We ran DFT-PBEsol on RuCu3 (P4/mmm) (remark: without LO-TO splitting) and found that its highest optical phonon frequency at Γ is 258 cm-1.
We ran PET-MAD-S 1.6 (machine-learned potential) on Mg<sub>3</sub>SnSe<sub>2</sub>Te<sub>2</sub> (Pmmm, no. 47) (remark: without LO-TO splitting) and found that its highest optical phonon frequency at Γ is 270 cm-1.
When a free-standing 2D crystal of gallium monosulfide (+1% uniaxial strain in its plane, at right angles to a shortest lattice vector) is calculated with DFT-PBE (remark: without LO-TO splitting), the highest optical phonon frequency at Γ is 355 cm-1.
We ran PET-OMat-S (machine-learned potential) on La<sub>2</sub>FeAlO<sub>6</sub> (P4/mmm, no. 123) (remark: without LO-TO splitting) and found that its highest optical phonon frequency at Γ is 707 cm-1.
We ran PET-MAD-S 1.6+D3(BJ) (machine-learned potential) on SrPbAsBr (Pmm2, no. 25) (remark: without LO-TO splitting) and found that its highest optical phonon frequency at Γ is 183 cm-1.
We ran rVV10 on Ge<sub>2</sub>Y<sub>2</sub>O<sub>5</sub> (P-3m1, no. 164) (remark: without LO-TO splitting) and found that its highest optical phonon frequency at Γ is 460 cm-1.
When MgCd<sub>2</sub>ZnS<sub>4</sub> (Pm, no. 6) (+2.4% biaxial strain in the (001) plane, other dimensions held) is calculated with DFT-PBEsol (remark: without LO-TO splitting), the highest optical phonon frequency at Γ is 307 cm-1.
When Ga<sub>4</sub>Al<sub>2</sub>P<sub>5</sub>Sb (Cm, no. 8) is calculated with MACE-MPA-0 (machine-learned potential) (remark: without LO-TO splitting), the highest optical phonon frequency at Γ is 420 cm-1.
When BaSO3 (P21/m) is calculated with DFT-PBEsol (remark: without LO-TO splitting), the highest optical phonon frequency at Γ is 941 cm-1.
When hafnium(IV) sulfide (P-3m1, no. 164) (on the lattice of HfSe2) is calculated with optB88-vdW (remark: without LO-TO splitting), the highest optical phonon frequency at Γ is 298 cm-1. Experimentally, unstrained HfS2 (1T, P-3m1) has a highest zone-centre phonon of 340.2 cm⁻¹ (300 K, Raman scattering).
We ran MACE-MPA-0 (machine-learned potential) on SrSnTi<sub>2</sub>O<sub>6</sub> (Amm2, no. 38) (remark: without LO-TO splitting) and found that its highest optical phonon frequency at Γ is 687 cm-1.
When CsCl-type ZrOs is calculated with DFT-PBEsol (remark: without LO-TO splitting), the highest optical phonon frequency at Γ is 186 cm-1.
When LiTaSe<sub>3</sub> (R-3c, no. 167) is calculated with PET-OMAD-S (machine-learned potential) (remark: without LO-TO splitting), the highest optical phonon frequency at Γ is 335 cm-1.
We ran DFT-r2SCAN on In2PAs (P-4m2) (remark: without LO-TO splitting) and found that its highest optical phonon frequency at Γ is 298 cm-1.
When Ba3P (P63/mcm) (at 6 GPa) is calculated with DFT-PBEsol (remark: without LO-TO splitting), the highest optical phonon frequency at Γ is 279 cm-1.
We ran PET-OMAD-S (machine-learned potential) on elemental silicon (Ia-3, no. 206) (+2% biaxial strain in the (001) plane, other dimensions held) (remark: without LO-TO splitting) and found that its highest optical phonon frequency at Γ is 439 cm-1. As measured, unstrained Si (diamond cubic, Fd-3m) has a highest zone-centre phonon of 520.4 cm⁻¹ (Raman spectroscopy).
When TaNbN<sub>2</sub> (Pmm2, no. 25) is calculated with PET-OMAD-S (machine-learned potential) (remark: without LO-TO splitting), the highest optical phonon frequency at Γ is 569 cm-1.
When zincblende copper monochloride (F-43m, no. 216) (+0.75% biaxial strain in the (110) plane) is calculated with DFT-PBEsol (remark: without LO-TO splitting), the highest optical phonon frequency at Γ is 187 cm-1. Experiment gives unstrained CuCl (F-43m) a highest zone-centre phonon of 166 cm⁻¹ (4.2 K, inelastic neutron scattering).
When ThGa<sub>2</sub> (P6/mmm, no. 191) is calculated with DFT-r2SCAN (remark: without LO-TO splitting), the highest optical phonon frequency at Γ is 265 cm-1.
We ran DFT-r2SCAN on In<sub>2</sub>GaSb<sub>3</sub> (P3m1, no. 156) (remark: without LO-TO splitting) and found that its highest optical phonon frequency at Γ is 214 cm-1.
We ran PBE+D3(BJ) on SnPtS2Se2 (Pm) (at 8 GPa) (remark: without LO-TO splitting) and found that its highest optical phonon frequency at Γ is 337 cm-1.
When In<sub>3</sub>BN<sub>4</sub> (Pm, no. 6) is calculated with PET-OMat-S (machine-learned potential) (remark: without LO-TO splitting), the highest optical phonon frequency at Γ is 1009 cm-1.
We ran DFT-PBEsol on smithsonite (zinc(II) carbonate) (R-3c, no. 167) (+1.6% biaxial strain in the (0001) plane, other dimensions held) (remark: without LO-TO splitting) and found that its highest optical phonon frequency at Γ is 1379 cm-1. Measurements on unstrained ZnCO3 (R-3c) find a highest zone-centre phonon of 1408 cm⁻¹ (powder, Raman).
We ran PET-OMat-S (machine-learned potential) on Ti<sub>2</sub>Nb<sub>3</sub>MoN<sub>6</sub> (Cm, no. 8) (remark: without LO-TO splitting) and found that its highest optical phonon frequency at Γ is 610 cm-1.
We ran DFT (LDA) on a free-standing 2D crystal of MgZnPI (+1% uniaxial strain in its plane, at right angles to a shortest lattice vector) (remark: without LO-TO splitting) and found that its highest optical phonon frequency at Γ is 436 cm-1.
We ran DFT-PBE on FeRuSe2Te2 (No. 10) (biaxially strained by +1.5% in the (100) plane, cell otherwise fixed) (remark: doubtful; without LO-TO splitting) and found that its highest optical phonon frequency at Γ is 272 cm-1.
When FeGa (Pm-3m, no. 221) is calculated with DFT (LDA) (remark: without LO-TO splitting), the highest optical phonon frequency at Γ is 271 cm-1.
We ran DFT-PBE on 3C-SiC (F-43m) (+1% biaxial strain in the (111) plane) (remark: without LO-TO splitting) and found that its highest optical phonon frequency at Γ is 771 cm-1. Experimentally, unstrained SiC (3C (zinc blende), F-43m) has a highest zone-centre phonon of 797.5 cm⁻¹ (292 K, FTIR reflectance).
We ran MACE-MPA-0 (machine-learned potential) on AgCu<sub>3</sub>Co<sub>2</sub>Sb<sub>2</sub> (R3m, no. 160) (remark: without LO-TO splitting) and found that its highest optical phonon frequency at Γ is 245 cm-1.
We ran PET-OMat-S (machine-learned potential) on TiTaMoAl<sub>9</sub> (Fmm2, no. 42) (remark: without LO-TO splitting) and found that its highest optical phonon frequency at Γ is 391 cm-1.
We ran PET-OMAD-S (machine-learned potential) on niobium monophosphide (I4<sub>1</sub>md, no. 109) (+1.6% biaxial strain in the (001) plane, other dimensions held) (remark: without LO-TO splitting) and found that its highest optical phonon frequency at Γ is 351 cm-1. Experimentally, unstrained NbP (I41md) has a highest zone-centre phonon of 391 cm⁻¹ (single crystal, Raman at room temperature).
We ran PET-OMat-S (machine-learned potential) on B1 cadmium monoxide (remark: without LO-TO splitting) and found that its highest optical phonon frequency at Γ is 232 cm-1. When it is measured, the highest zone-centre phonon is 262 cm⁻¹ (rocksalt, infrared measurements).